First-principles data

Calculations on SnSi3CGe3 [Cm, no. 8] (under biaxial strain of +3% in the (001) plane) with GGA-PBE yield a V/N of 21.2 Å^3/atom.

Calculations on TiHf3Se8 [P-4m2, no. 115] with GGA-PBE yield a V/N of 23.4 Å^3/atom.

Calculations on Al3CuIr [P3m1, no. 156] with PET-OMat-S (machine-learned potential) yield a V/N of 15.5 Å^3/atom.

Calculations on MoWS2Se2 [P-6m2, no. 187] (ε_[1-100] = +0.5%, uniaxial) with rev-vdW-DF2 yield a V/N of 19.2 Å^3/atom.

Calculations on TaTiO4 [I-4m2, no. 119] with GGA-PBE yield a V/N of 12.7 Å^3/atom.

With SevenNet-l3i5 (machine-learned potential), we obtain for elpasolite InKRb2F6 (under biaxial strain of +2.4% in the (001) plane) a V/N of 21.0 Å^3/atom. When unstrained InKRb2F6 (Fm-3m) is measured, the volume is 18.78 Å³/atom (298 K, diffraction).

Calculations on CoAgCu [P3m1] (-3% biaxial strain in the (0001) plane) with GGA-PBEsol yield a V/N of 12.5 Å^3/atom.

Calculations on Na2S [P63/mmc, no. 194] (at 4 GPa) with GGA-PBE yield a V/N of 18.5 Å^3/atom. Experimentally, Na2S (Fm-3m) at ambient pressure has a volume of 23.39 Å³/atom (diffraction).

Calculations on SnPbSeTe [P4/mmm, no. 123] (under biaxial strain of +1.5% in the (001) plane) with GGA-PBE yield a V/N of 32.5 Å^3/atom.

With rigid-ion Morse (force field), we obtain for rock-salt BaO [Fm-3m] a V/N of 20.8 Å^3/atom.

With r2SCAN+rVV10, we obtain for 2H-WS2 [P63/mmc] a V/N of 18.1 Å^3/atom. As measured, it has a volume of 17.68 Å³/atom (diffraction).

With PET-OMat-S (machine-learned potential), we obtain for Zr3HfO8 [P-4m2, no. 115] (under biaxial strain of -0.75% in the (001) plane) a V/N of 11.3 Å^3/atom.

With GGA-PBEsol, we obtain for GaAlAs2 [P3m1] a V/N of 23.0 Å^3/atom.

Calculations on FePtB2 [Amm2] with GGA-PBE yield a V/N of 9.5 Å^3/atom.

Calculations on CdB2ZrO6 [R-3, no. 148] (under biaxial strain of +1% in the (0001) plane) with MACE-MPA-0 (machine-learned potential) yield a V/N of 11.5 Å^3/atom.

With SevenNet-0 (machine-learned potential), we obtain for IrRu2TiO8 [P2/m, no. 10] (ε_[100] = +0.8%, uniaxial) a V/N of 10.9 Å^3/atom.

Calculations on KLiSO [P3m1] with SevenNet-0 (machine-learned potential) yield a V/N of 21.7 Å^3/atom.

Calculations on Sc4GeAlC2 [P-6m2, no. 187] (ε_[0001] = +1.5%, uniaxial) with PET-OMat-S (machine-learned potential) yield a V/N of 17.5 Å^3/atom.

Calculations on macedonite (TiPbO3) with GGA-PBEsol yield a V/N of 12.6 Å^3/atom. In experiments on it, the volume is 12.66 Å³/atom (90 K, diffraction).

Calculations on Zn3HgS4 [Pm, no. 6] (under biaxial strain of +3% in the (010) plane) with Stillinger-Weber (force field) yield a V/N of 21.5 Å^3/atom.

With PET-OMat-S (machine-learned potential), we obtain for Co2Pt2GeSi3 [Pm, no. 6] a V/N of 13.8 Å^3/atom.

Calculations on Ta3C2Si [P63/mmc, no. 194] with GGA-PBEsol yield a V/N of 12.6 Å^3/atom.

Calculations on Rh3YC [Pm-3m, no. 221] with GGA-PBEsol yield a V/N of 14.0 Å^3/atom.

Calculations on Sb [P63/mmc, no. 194] with SevenNet-0 (machine-learned potential) yield a V/N of 27.6 Å^3/atom. As measured, Sb (P63/mmc) has a volume of 25.11 Å³/atom (diffraction).